r2SCAN+rVV10 gives trigonal MgGaSe2Br in P3m1 a cell volume per atom of 25 Å3/atom. PBE gives orthorhombic BaCdS2 in Pnma a cell volume per atom of 28 Å3/atom. When it is measured, the volume is 26.38 Å³/atom (diffraction).